{"formula": "magnesium rhodium germanide MgRhGe2", "sg": "Cmcm, #63", "xc": "DFT (r2SCAN)", "formation energy per atom [eV atom⁻¹]": -0.4}
{"formula": "Sc4TeS2", "sg": "Cmcm, #63", "xc": "DFT (r2SCAN)", "formation energy per atom [eV atom⁻¹]": -1.6}
{"formula": "cobalt aluminum silicide Co3Al2Si", "sg": "P4/mmm, #123", "xc": "DFT-PBEsol", "formation energy per atom [eV atom⁻¹]": -0.6}
{"formula": "Ga2TeS2", "sg": "I4_1md, #109", "xc": "r²SCAN+rVV10", "formation energy per atom [eV atom⁻¹]": -0.7}
{"formula": "LaBi2O4Cl", "sg": "P21/c", "xc": "DFT (r2SCAN)", "formation energy per atom [eV atom⁻¹]": -2.2}
{"formula": "copper sulfide CuS2", "sg": "Pnnm, #58", "xc": "r²SCAN+rVV10", "formation energy per atom [eV atom⁻¹]": -0.2}
{"formula": "MgHgSn2As4", "sg": "I-4", "xc": "r²SCAN+rVV10", "formation energy per atom [eV atom⁻¹]": -0.2}
{"formula": "magnesium aluminum telluride MgAl2Te4", "sg": "I-4, #82", "xc": "r²SCAN+rVV10", "formation energy per atom [eV atom⁻¹]": -0.7}
{"formula": "Sm3Mn4Sn4", "sg": "Immm", "xc": "DFT (r2SCAN)", "formation energy per atom [eV atom⁻¹]": -0.5}
{"formula": "SrBe2N2", "sg": "I4/mcm", "xc": "DFT (r2SCAN)", "formation energy per atom [eV atom⁻¹]": -1.2}
{"formula": "Na2Mg2Si2O7", "sg": "P-31m", "xc": "DFT (r2SCAN)", "formation energy per atom [eV atom⁻¹]": -2.8}
{"formula": "InN", "sg": "F-43m", "experiment": "InN (P63mc): formation enthalpy -4.2 kcal/mol (298 K)", "xc": "r²SCAN+rVV10", "formation energy per atom [eV atom⁻¹]": -0.1}
{"formula": "Zr5Pb3", "sg": "P63/mcm", "experiment": "formation enthalpy -404 kJ/mol (give or take 0.032, by direct synthesis calorimetry)", "xc": "DFT (r2SCAN)", "formation energy per atom [eV atom⁻¹]": -0.4}
{"formula": "NiO(OH)", "sg": "Cm, #8", "experiment": "NiO(OH) (phase not stated): formation enthalpy -391.2 kJ/mol (298 K)", "xc": "r²SCAN+U+rVV10", "formation energy per atom [eV atom⁻¹]": -1.0}
{"formula": "barium strontium oxide Ba3Sr4O7", "sg": "C2/m, #12", "xc": "hybrid DFT (HSE06)", "formation energy per atom [eV atom⁻¹]": -2.7}
{"formula": "thallium nickel sulfide TlNi2S2", "sg": "I4/mmm, #139", "xc": "DFT-PBEsol", "formation energy per atom [eV atom⁻¹]": -0.4}
{"formula": "orthorhombic perovskite LaYO3", "xc": "hybrid DFT (HSE06)", "formation energy per atom [eV atom⁻¹]": -3.6}
{"formula": "magnesium chromium titanium sulfide Mg2Cr3TiS8", "sg": "R-3m, #166", "xc": "DFT (r2SCAN)", "formation energy per atom [eV atom⁻¹]": -1.3}
{"formula": "barium calcium magnesium phosphide BaCaMgP2", "sg": "P3m1, #156", "xc": "DFT (r2SCAN)", "formation energy per atom [eV atom⁻¹]": -1.2}
{"formula": "V2SnC MAX phase", "xc": "DFT (r2SCAN)", "formation energy per atom [eV atom⁻¹]": -0.4}
{"formula": "yttrium rhodium germanide YRhGe", "sg": "Pnma, #62", "xc": "DFT (r2SCAN)", "formation energy per atom [eV atom⁻¹]": -1.1}
{"formula": "TiSe5", "sg": "Cmcm", "xc": "DFT (r2SCAN)", "formation energy per atom [eV atom⁻¹]": -0.6}
{"formula": "calcium vanadium oxide Ca2V3O8", "sg": "C2/m, #12", "xc": "r²SCAN+U", "formation energy per atom [eV atom⁻¹]": -2.8}
{"formula": "2H-CuAlO2", "xc": "r²SCAN+U+rVV10", "formation energy per atom [eV atom⁻¹]": -2.4}
{"formula": "Ti3SbN", "sg": "Pm-3m, #221", "xc": "DFT (r2SCAN)", "formation energy per atom [eV atom⁻¹]": -1.0}
{"formula": "intermetallic LuMnSn2", "sg": "C2/m, #12", "xc": "DFT (r2SCAN)", "formation energy per atom [eV atom⁻¹]": -0.2}
{"formula": "tantalum manganese germanide TaMnGe", "sg": "P-62m, #189", "xc": "DFT (r2SCAN)", "formation energy per atom [eV atom⁻¹]": -0.3}
{"formula": "LiNiSbO4", "sg": "P4122", "xc": "r²SCAN+rVV10", "formation energy per atom [eV atom⁻¹]": -1.7}
{"formula": "cubic Laves phase LaAl2", "sg": "Fd-3m, #227", "experiment": "formation enthalpy -36 kcal/mol (298 K)", "xc": "DFT (r2SCAN)", "formation energy per atom [eV atom⁻¹]": -0.5}
{"formula": "rubidium scandium telluride RbSc5Te8", "sg": "C2/m, #12", "xc": "r²SCAN+rVV10", "formation energy per atom [eV atom⁻¹]": -1.5}
{"formula": "indium tin selenide In4SnSe8", "sg": "R3m, #160", "xc": "r²SCAN+rVV10", "formation energy per atom [eV atom⁻¹]": -0.6}
{"formula": "Sc3Ge2S", "sg": "Immm, #71", "xc": "DFT (r2SCAN)", "formation energy per atom [eV atom⁻¹]": -1.3}